DFT results

Task: estimate the DFT (r2SCAN) result for Mn₄Ir₇Ge₆ (Im3̄m, no. 229).
Answer: formation energy -0.37 eV per atom

Task: estimate the DFT (r2SCAN) result for a (010)-oriented surface of TlAgZn₇Be₇S₁₆ (Cm, no. 8) (against: water).
Answer: semilocal IP 5.58 eV and χ (semilocal DFT) 4.66 eV

Task: estimate the DFT (r2SCAN) result for CaFeB₄ (Pbam, no. 55).
Answer: theoretical energy band gap 0.00 eV

Q: What does DFT (r2SCAN) give for Ti₂Co (I4/mmm, no. 139)?
A: The B_0 is 138 GPa.

Q: What does the study of a defect (r²SCAN+rVV10, against HSE06's band edges) give for H in an interstitial position (Hᵢ) in K₃GePo₃ (C2/c, no. 15)?
A: The defect formation energy (DFE) with E_F at the center of the band gap, under defect-favoring growth conditions is 1.48 eV and the E_f(H_i⁺, E_F = E_VBM) is 0.82 eV.

Task: estimate the r²SCAN+rVV10 result for the (10-11) surface of Mg7TeI12 (R-3).
Answer: E_surf 0.23 J/m²

Task: estimate the DFT (r2SCAN) result for a (112̄2)-oriented surface of MgPtSi (P6̄2m, no. 189).
Answer: E_surf 1.13 J/m²

Q: What does hybrid DFT (HSE06) give for PbBe3O4 (P-62c)?
A: The theoretical energy band gap is 4.43 eV.

Q: What does DFT (r2SCAN) give for AgCuCdInS4 (I-4)?
A: The B_0 is 66 GPa.

Task: estimate the DFT (r2SCAN) result for antiperovskite Ca₃SnO.
Answer: formation energy -1.81 eV per atom

Q: What does DFT (r2SCAN) give for SmPd5Si (P4/mmm) (remark: 4f moments left out)?
A: The net magnetic moment μ is 0.00 μB/atom.

Q: What does DFT (r2SCAN) give for a (102)-oriented surface of Mg₄Po₃Se (I4̄2m, no. 121)?
A: The VBM depth below vacuum is 5.70 eV.

Task: estimate the DFT (r2SCAN) result for Mn2FeN3 (C2/c).
Answer: volume 10.6 Å³/atom

Q: What does RPA, on RPBE's structures give for a (0001)-oriented surface of IrO₂ (P3̄m1, no. 164) (sites: 1)?
A: The H adsorption energy (RPA) is -0.57 eV, the adsorption energy of CH₃ in the random phase approximation is 0.19 eV and the E_ads(H) − E_ads(CH₃) (RPA) is -0.76 eV.

Task: estimate the hybrid DFT (HSE06) result for Ag3TaF8 (C2/c).
Answer: theoretical energy band gap 4.11 eV

Task: estimate the hybrid DFT (HSE06) result for GaCr₂RhO₆ (Pna2₁, no. 33).
Answer: largest local moment 2.38 μ_B, saturation magnetic polarisation J_s 0.00 T and energetic preference for ferromagnetism over the lowest-lying alternative ordering -12 meV per magnetic atom

Q: What does hybrid DFT (HSE06) give for YN (P6₃/mmc, no. 194)?
A: The theoretical energy band gap is 1.69 eV.
In experiments on YN (Fm-3m), the band gap is 1.5 eV.

Q: What does the study of adsorption in BEEF-vdW (on RPBE's structures) give for a (111)-oriented surface of C38-type MnAlGe (slab: large)?
A: The BEEF-vdW error estimate for E_ads(H) is 0.06 eV, the BEEF-vdW error estimate for E_ads(S) is 0.14 eV and the BEEF-vdW error estimate for the adsorption energy of hydrogen relative to that of sulfur is 0.12 eV.

Q: What does derived from HSE06, and from the study of self-trapping (r²SCAN, with the carrier's self-interaction removed) give for Li₂La₈Si₆O₂₄(O₂) (P3̄, no. 147)?
A: The theoretical band gap minus the self-trapped hole level depth is 2.09 eV.

Q: What does r²SCAN+rVV10 give for Al8Cr7Se20 (R3m) (remark: the magnetic order is undecided)?
A: The largest local moment is 3.58 μ_B.

Task: estimate the DFT (r2SCAN) result for NaSn₂F₉ (P3̄c1, no. 165).
Answer: formation energy -2.75 eV per atom

Task: estimate the DFT (r2SCAN) result for a (112)-oriented surface of Na₆WSiS₈ (I4̄, no. 82).
Answer: E_surf 0.25 J/m²

Task: estimate the DFT (r2SCAN) result for Li₂Sn₂Te₃ (P3̄m1, no. 164).
Answer: B_0 36 GPa

Q: What does DFT (r2SCAN) give for a (101̄)-oriented surface of Lu₃C₂ (C2/m, no. 12)?
A: The E_surf is 1.32 J/m².

Q: What does DFT (r2SCAN) give for CrTaO4 (Pbcn)?
A: The theoretical smallest direct gap is 2.38 eV.
In the lab, CrTaO4 (alloy, P42/mnm) shows a band gap of 2.82 eV (UV-vis diffuse reflectance).

Task: estimate the DFT (r2SCAN) result for BaCd₂O₃ (Immm, no. 71).
Answer: density 7.08 g/cc, formation energy with respect to competing phases 20 meV/atom and cohesive energy per atom 3.88 eV per atom

Q: What does r²SCAN+rVV10 give for SrNi₂Zn₃ (P4/nmm, no. 129)?
A: The formation energy is -0.12 eV per atom.

Task: estimate the DFT (r2SCAN) result for the (111) surface of Sr2RhH6 (Fm-3m).
Answer: E_surf 0.54 J/m²

Q: What does r²SCAN+U give for gamma-FeO(OH) (Cmc2₁, no. 36) (element: Li)?
A: The specific capacity Q at full Li insertion is 145 mAh/g.

Task: estimate the the study of doping limits (r²SCAN, against HSE06's band edges) result for Pr₂CuTaO₆ (P2₁/c, no. 14).
Answer: n-type Fermi-level limit below E_C 2.60 eV

Task: estimate the r²SCAN+rVV10 result for Sc7In3S12 (P-1).
Answer: area-weighted mean surface energy from the Wulff construction 0.41 J/m², Wulff area fraction of the main facet family 58 %, flatness of the crystal's equilibrium form 2.94, elongation of the Wulff shape 1.07, ECS sphericity 0.74 and ΔE_f (5 nm particle) -1.744 eV per atom

Task: estimate the DFT (r2SCAN) result for the (021) surface of LuNi3B2 (Cmmm) (no spin).
Answer: E_surf 2.02 J/m²